Computed values

compound & space group & case & experimental value & theory & remark & result \\
\hline
Cu3Al2 & C2/m, #12 & (001) surface plane, 12.7-Å-thick slab & - & DFT-PBE & - & electronic DOS in a window of about ±0.2 eV centered on the Fermi energy 0.300 states/eV per atom \\
TiVO4 & P-421m & neutral O vacancy (next to 2 Ti and 1 V), 24-atom cell & - & DFT-r2SCAN & - & electronic DOS in a window of about ±0.4 eV centered on the Fermi energy 0.280 states/eV per atom; spin polarization near E_F 98.71 %; total magnetic moment per cell 6 μB; maximum local spin moment 1.457 μB \\
ThAg2 & P6/mmm & - & a = 4.837, c = 3.354 Å (diffraction) & DFT-r2SCAN & - & unit-cell edge length a 4.872 Å; c-axis lattice parameter 3.339 Å; theoretical density 10.83 g/cc; avg. NN distance r_NN 2.965 Å; shortest interatomic contact 2.813 Å \\
TaWS4 & P-3m1, #164 & Nb substitutional on Ta, 1 in every 6 substituted & - & PBE+D3(BJ) & doubtful & electronic DOS in a window of about ±0.4 eV centered on the Fermi energy 0.324 states/eV per atom \\
CuPt-ordered Ga2PAs & R3m & (11-20) surface, 8.0 Å film & - & HSE06@PBE & - & IP 5.52 eV \\
HfNbS4 & P-3m1, #164 & neutral Hf vacancy, 24-site supercell & - & revTPSS & - & electronic DOS in a window of about ±0.4 eV centered on the Fermi energy 0.665 states/eV per atom \\
Hf2NbN3 & Immm & (001) surface, 14.2 Å film & - & revPBE & doubtful: it includes the strain energy of another functional's geometry & surface energy γ 2.55 J m-2 \\
rock-salt NaBr & Fm-3m, #225 & (001) surface plane, 6.0-Å-thick slab & NaBr (Fm-3m): electron affinity 0.4 eV (experimental parameter quoted from the review by Poole et al.) & DFT-r2SCAN & - & EA 1.75 eV \\
CaN2 & - & (100)-oriented film, ~9 Å thick & - & PBE+D3 & - & electronic DOS in a window of about ±0.2 eV centered on the Fermi energy 0.598 states/eV per atom \\
GdYSb2 & R-3m, #166 & (11-20) surface plane, 4.4-Å-thick slab & - & DFT-PBE & - & IP 4.32 eV \\
Ni2CuAl3 & Cmmm & - & - & DFT-PBEsol & - & calculated band gap E_g 0.00 eV \\
TiVS4 & P2/m, #10 & nanosheet, 1L nanosheet & - & DFT (LDA) & - & work function 5.80 eV \\
Ta3Br4Cl4 & - & nanosheet & - & DFT-PBEsol & - & avg. NN distance r_NN 2.509 Å; thickness d from the bottommost to the topmost atom 3.624 Å; unit-cell edge length a 6.826 Å; cell length b 6.855 Å; mean Br–neighbor distance (2 nearest neighbors) 2.648 Å; mean Cl–neighbor distance (2 nearest neighbors) 2.445 Å \\
hcp Re & P6_3/mmc, #194 & - & - & TPSS & - & electronic DOS in a window of about ±0.4 eV centered on the Fermi energy 0.853 states/eV per atom \\
β-ZrSi & Cmcm, #63 & (010) surface plane, 4.9-Å-thick slab & - & DFT-PBE & - & electronic DOS in a window of about ±0.2 eV centered on the Fermi energy 0.506 states/eV per atom \\
HfTi2N3 & Immm & neutral Hf-on-Ti antisite, 30-atom cell & - & DFT-PBE & - & average displacement of first-nearest-neighbor atoms away from the defect site 0.027 Å; maximum atomic displacement in the host lattice 0.052 Å \\
ordered CoGe0.5Si0.5 & C2/m, #12 & (100) surface plane, 11.6-Å-thick slab & - & MACE-MPA-0 (machine-learned potential) & - & surface energy γ 1.67 J m-2 \\
Pd2BiSb & P-6m2, #187 & (11-20) surface plane, 8.4-Å-thick slab & - & r²SCAN+rVV10 & - & work function 4.66 eV \\
Cu2O & Pn-3m, #224 & (111) surface plane, 9.8-Å-thick slab & - & DFT-PBEsol & - & surface energy γ 0.92 J m-2 \\
Ta3CN2 & Ama2, #40 & - & - & DFT-PBE & - & unit-cell edge length a 5.872 Å; cell length b 9.085 Å; c-axis lattice parameter 5.305 Å; theoretical density 13.68 g/cc; avg. NN distance r_NN 2.100 Å; shortest interatomic contact 2.048 Å \\
ScGa2AlO6 & Cm, #8 & neutral Li interstitial, 30-atom cell, chemical potentials of the pure elements & - & DFT-r2SCAN & doubtful: it includes the strain energy of another functional's geometry & defect formation energy 0.77 eV \\
HfTa2O6 & P-3m1, #164 & - & - & RPBE & doubtful: it includes the strain energy of another functional's geometry & ΔE_f -2.54 eV atom⁻¹ \\
FeCoNi & P3m1 & (11-20) surface, 6.2 Å film & - & DFT-PBEsol & - & electronic DOS in a window of about ±0.2 eV centered on the Fermi energy 1.195 states/eV per atom; spin polarization near E_F -71.91 %; maximum local spin moment 2.888 μB \\
Sc2O3 & R-3c, #167 & (10-11) surface plane, 4.4-Å-thick slab & - & MACE-MPA-0 (machine-learned potential) & - & surface energy γ 1.33 J m-2 \\
chalcopyrite MgSiAs2 & - & - & - & DFT-PBEsol & - & V/N 23.4 Å3/atom \\
GeSi5 & I-4m2, #119 & neutral Si vacancy (site 1 of 3), 30-atom host supercell, Ge-rich regime & - & DFT-PBEsol & - & defect formation energy 3.62 eV \\
LiAuCuIn & F-43m, #216 & (110) surface plane, 4.4-Å-thick slab & - & DFT-PBEsol & - & work function 3.79 eV \\
L10 PdAu & - & - & - & WC & - & ΔH_mix from the Fm-3m end members Pd and Au -64.25 meV atom⁻¹ \\
w-BN & P6_3mc, #186 & (10-10) surface plane, 11.0-Å-thick slab & - & non-SCC DFTB+LJ (tight binding) & - & surface energy γ 1.16 J m-2 \\
SnTiO4 & P312, #149 & - & - & DFT-PBEsol & - & V/N 24.7 Å3/atom \\
Ba7Ga4As9 & Pmmn & neutral Ba vacancy (7-fold site), 40-atom cell & - & DFT-PBEsol & - & average displacement of first-nearest-neighbor atoms away from the defect site -0.030 Å; maximum atomic displacement in the host lattice 0.419 Å \\
rutile-type IrO2 & - & (100) surface plane, 4.5-Å-thick slab & - & DFT-PBEsol & - & work function 6.05 eV \\